DFT results

Task: estimate the TPSSh result for C8H8Br4 (P21/c).
Answer: calculated smallest valence-to-conduction band gap at the same k-point 4.370 eV

Q: What does DFT (r2SCAN) give for L21 NbRu2Al?
A: The unit-cell edge length a is 6.155 Å, the density is 9.171 g/cc and the mean nearest-neighbor separation is 2.665 Å.
As measured, NbRu2Al (Fm-3m) has a = 6.135 Å (diffraction).

Task: estimate the DFT (r2SCAN) result for RhCu7 (Fm-3m).
Answer: average volume per atom 11.8 Å^3/atom

Q: What does SevenNet-l3i5 (machine-learned potential) give for ScMnGe (P4/nmm)?
A: The average volume per atom is 16.9 Å^3/atom.

Q: What does PET-MAD-S 1.6 (machine-learned potential) give for LaPdGa2 (Cmcm)?
A: The average volume per atom is 21.4 Å^3/atom.

Task: estimate the DFT (r2SCAN) result for NbPtAl (P-62m).
Answer: density 10.80 g/cc, mean nearest-neighbor separation 2.672 Å, unit-cell edge length a 7.417 Å, unit cell dimension c 3.049 Å and ⟨d⟩ from the Al site to its 12 NNs 2.861 Å

Task: estimate the DFT (r2SCAN) result for CoAg3Al3 (R3m).
Answer: calculated electronic band gap 0.00 eV

Q: What does BEEF-vdW give for Mg2Al2MnS6 (C2/m)?
A: The net spin moment is 0.45 μB/atom.

Task: estimate the DFT (r2SCAN) result for CrRh12Zn3 (P4/mmm).
Answer: electronic density of states near the Fermi level (within about 0.4 eV) 0.988 states/eV per atom, degree of spin polarisation around EF 9.81 % and highest spin magnetic moment among all atomic sites 2.427 μ_B

Task: estimate the DFT (r2SCAN) result for Pb3CdTe4 (R-3m) (-1.2% equibiaxial strain in (0001)).
Answer: effective mass of electrons 0.18 m₀

Task: estimate the r2SCAN+rVV10 result for LiZrPdTl (P-43m) (remark: doubtful: it includes the strain energy of another functional's geometry).
Answer: ΔHf -0.38 eV/atom

Task: estimate the PET-OMAD-S (machine-learned potential) result for In2Ga2PSb3 (P4mm) (remark: without LO-TO splitting).
Answer: highest phonon wavenumber at q = 0 (without LO–TO splitting) 283 cm⁻¹

Task: estimate the SCAN+rVV10 result for Li2HgGeS2Se2 (Fmm2) (+2% equibiaxial strain in (001)) (remark: doubtful).
Answer: mh* (harmonic average over directions) 0.589 m₀

Task: estimate the DFT-PBEsol result for Pb7S3Se3Te (R3m) (-1% biaxial strain in the (0001) plane).
Answer: strain energy 1.383 meV atom⁻¹ and avg. in-plane stress (+ = tension) -0.772 GPa

Q: What does hybrid DFT (HSE06) give for Mn4Pd8MgGaBi2 (C2/m)?
A: The ΔHf is -0.66 eV/atom.

Q: What does B3PW91 give for PbS2 (P63mc)?
A: The calculated smallest valence-to-conduction band gap at the same k-point is 1.299 eV.

Q: What does DFT (r2SCAN) give for BaZrPbO5 (C2/c) (+0.5% equibiaxial strain in (100))?
A: The effective mass of electrons is 0.40 m₀.

Q: What does hybrid DFT (HSE06) give for TiMo5Al2 (P-4m2)?
A: The second-order elastic constant C33 is 421.4 GPa, the second-order elastic constant C44 is 95.95 GPa, the Poisson's ratio (Voigt–Reuss–Hill average) is 0.277, the longitudinal sound speed in the polycrystalline material is 6.906 km/s, the transverse sound velocity vt of the polycrystalline aggregate is 3.836 km/s and the Debye temperature from elastic wave velocities is 515.3 K.

Q: What does BLYP give for Hf4Ti2SiGe3 (Amm2) (-2.4% uniaxial strain along [100])?
A: The electronic density of states near the Fermi level (within about 0.2 eV) is 0.891 states/eV per atom.

Q: What does DFT-PBEsol give for CdSc2SnO6 (R3) (-1% uniaxial strain along [0001])?
A: The calculated smallest valence-to-conduction band gap at the same k-point is 2.668 eV.

Task: estimate the DFT (r2SCAN) result for Mg2P2O7 (magnesium diphosphate) (P21/c) (using the Fe2P2O7 cell parameters).
Answer: mh* (harmonic average over directions) 3.180 m₀

Task: estimate the rVV10 result for PuGe (Pnma).
Answer: electronic density of states near the Fermi level (within about 0.2 eV) 2.623 states/eV per atom, degree of spin polarisation around EF 86.39 % and highest spin magnetic moment among all atomic sites 5.034 μ_B

Task: estimate the RPA@r2SCAN result for NbPt2Co (P4/mmm) (remark: doubtful: it includes the strain energy of another functional's geometry).
Answer: ΔHf -0.48 eV/atom

Q: What does MACE-MPA-0 (machine-learned potential) give for TaW5Cr (Fmm2) (remark: without LO-TO splitting)?
A: The highest phonon wavenumber at q = 0 (without LO–TO splitting) is 266 cm⁻¹.

Task: estimate the DFT (r2SCAN) result for MoCo3B2 (P6/mmm) (using the NbCo3B2 cell parameters).
Answer: degree of spin polarisation around EF 17.66 % and highest spin magnetic moment among all atomic sites 0.453 μ_B

Q: What does DFT (r2SCAN) give for Sr3Cd2SnGe (C2/c)?
A: The ΔHf is -0.56 eV/atom.

Task: estimate the GW (G₀W₀@HSE06) result for rhombohedral Ba2BiSbO6.
Answer: threshold energy for strong absorption (10 per micrometer) 4.533 eV, optical reflectance for 589 nm light 13.07 %, optical constant n at 589 nm 2.132, optical extinction coefficient at a wavelength of 589 nm 0.000, optical constant n at 193 nm 2.420 and optical extinction coefficient at a wavelength of 193 nm 1.065

Q: What does DFT-PBEsol give for Na2ZnSiSe4 (I-4)?
A: The ΔHf is -0.78 eV/atom.

Task: estimate the DFT-PBEsol result for Mn3Cr5Fe3Si5 (R3m) (-3% equibiaxial strain in (0001)) (remark: doubtful).
Answer: net spin moment 0.05 μB/atom

Q: What does r2SCAN+D3(BJ) give for TaSe5 (Cmcm) (+1% biaxial strain in the (100) plane, other dimensions held)?
A: The electronic density of states near the Fermi level (within about 0.4 eV) is 0.330 states/eV per atom, the strain energy is 1.114 meV atom⁻¹ and the avg. in-plane stress (+ = tension) is 0.681 GPa.

Q: What does PET-MAD-S 1.6 (machine-learned potential) give for Nb2GaSn3 (Fdd2)?
A: The ΔHf is -0.08 eV/atom.

Task: estimate the vdW-DF-C09 result for Ca2ZnSb2 (C2/m).
Answer: electronic density of states near the Fermi level (within about 0.2 eV) 0.123 states/eV per atom